| Formula | Space group | Theory | Result | observed |
|---|---|---|---|---|
| Nb2CrFe | Fm-3m, No. 225 | r²SCAN + SOC | orbital moments (spins along c, Fe) 0.028 μB; orbital moments (spins along a, Fe) 0.026 μB | - |
| HgPtCl5 | C2/c | r²SCAN+rVV10 | field gradient Vzz (Hg) 26.4 ×10²¹ V/m²; field gradient's asymmetry (Hg) 0.65; quadrupole coupling size (Hg) 247 MHz; highest NQR line (Hg) 132 MHz | - |
| SrYAgSe3 | Cmcm, No. 63 | HSE06 + SOC | undoped Seebeck coefficient (900 K) -160 μV/K | - |
| Cs3CuCd2Br9 | P-3m1, No. 164 | HSE | calculated band gap 0.9 eV | - |
| Hf4CuAu | P4/mmm | r²SCAN | field gradient Vzz (Au) -21.1 ×10²¹ V/m²; field gradient's asymmetry (Au) 0.00 | - |
| K6Co3Cl14 | P1 | r²SCAN+U+rVV10 | effective density of valence states at 300 K 7.2e+20 per cm³; distance to the next valence band of its spin 0.00 eV; distance to the valence top of the other spin 0.28 eV | - |
| FeRh3Ga4 | P4/mmm, No. 123 | r²SCAN + SOC | orbital moments (spins along c, Fe) 0.063 μB; orbital moments (spins along a, Fe) 0.055 μB | - |
| plutonium monoantimonide (PuSb) | P4/mmm, No. 123 | r²SCAN+rVV10 | net magnetic moment 2.9 μB/atom | PuSb (Fm-3m): net moment = 0.335 μB/atom (by magnetisation measurements) |
| monolayer BiClTe stacked on monolayer HfNCl | - | HSE06 with a spin-orbit shift | calculated lower sheet's gap 3.373 eV; calculated upper sheet's gap 1.337 eV | - |
| Cs3NaHg2F9 | P-3m1, No. 164 | r²SCAN | spin wave stiffness 382 meV Å²; exchange stiffness 0.56 pJ/m | - |
| Cu2FeSn3S8 | R-3m, No. 166 | r²SCAN | field gradient Vzz (Cu) 0.43 ×10²¹ V/m²; field gradient's asymmetry (Cu) 0.80; quadrupole coupling size (Cu) 2.31 MHz; highest NQR line (Cu) 1.27 MHz; field gradient Vzz (Fe) 16.1 ×10²¹ V/m²; field gradient's asymmetry (Fe) 0.15 | - |
| Mg3Pd2AuIn3 | P-62m, No. 189 | r²SCAN | field gradient Vzz (Au) 19.4 ×10²¹ V/m²; field gradient's asymmetry (Au) 0.00; quadrupole coupling size (Au) 256 MHz; highest NQR line (Au) 128 MHz | - |